DFT results

compound, space group, case, method, mean atomic volume [Å3/atom], expt.
ZnSc2GeS6, P21/c, -, DFT (r2SCAN), 23.0, -
MoTeSe, C2/m, -, r2SCAN+rVV10, 23.7, -
CsCa₃O, Amm2, -, DFT (r2SCAN), 44.9, -
GeS₂ (germanium disulfide), P3̄c1, -, r2SCAN+D4, 20.9, GeS2 (I-42d): volume = 22.88 Å³/atom (diffraction)
U₃ZrN₄, Cmmm, -, DFT (r2SCAN), 13.9, -
Ta₂Co₃Ir₃, Im3̄m, -, DFT (r2SCAN), 13.6, -
WMn₄Ni₈Cd₈, P4/m, -, DFT (r2SCAN), 16.7, -
Li5Ga11Sb6SiSe9S3, P1, -, r2SCAN+rVV10, 25.1, -
Y₂₃ScFeSi₇, P1, -, DFT (r2SCAN), 27.7, -
Cs2PdO2, I4/mmm, -, r2SCAN+rVV10, 26.6, -
ScGa₃Al₂, P3̄m1, -, DFT (r2SCAN), 16.8, -
NbCo, Pm3̄m, -, DFT (r2SCAN), 14.6, -
ThNi, Cmcm, -, DFT (r2SCAN), 21.6, ThNi (Pnma): volume = 21.84 Å³/atom (diffraction)
Sr₃Rh₂, R3̄, -, DFT (r2SCAN), 29.4, -
Li₅Ta₆Se₁₂, Pnnm, -, DFT (r2SCAN), 18.8, -
Ga₂AlN₃, I4̄m2, -, DFT (r2SCAN), 11.1, -
La₂IrI₂, Amm2, ISPIN = 1, DFT (r2SCAN), 40.6, -
Ca5Au2Pb4, Pbam, -, DFT (r2SCAN), 27.3, -
Na₃VSe₄, R3c, -, r2SCAN+rVV10, 24.2, -
CuAu6In2, P-62m, -, DFT (PBEsol), 17.4, -
Ba₃SrO₄, Pm3̄m, -, hybrid DFT (HSE06), 20.2, -
tetragonal lead(II) oxide, -, -, r2SCAN+rVV10, 19.8, "volume = 19.63 Å³/atom (78 K, diffraction)"
Ca₃Ir₄Ge₁₃, Pm3̄n, -, DFT (r2SCAN), 18.5, -
LaCoAl, P4/nmm, -, DFT (r2SCAN), 20.7, -
PtCuBe2, P21, -, DFT (r2SCAN), 10.9, -
Zn₂AsI, Pna2₁, -, r2SCAN+rVV10, 26.8, -
Sr₄LaSbTe₂Se₂, R3m, -, r2SCAN+rVV10, 34.0, -
LaFe₂Si₂C, I4/mmm, -, DFT (PBEsol), 14.8, -
Y₂C₂Te, Pnma, -, r2SCAN+rVV10, 19.9, -
Ca9B6N11, P4mm, no spin, DFT (r2SCAN), 14.5, -
1T-iridium ditelluride, -, -, DFT (PBEsol), 23.8, "IrTe2 (C2): volume = 23.77 Å³/atom (100 K, diffraction)"
KSr₇Bi₃Te₃, R3, -, r2SCAN+rVV10, 36.3, -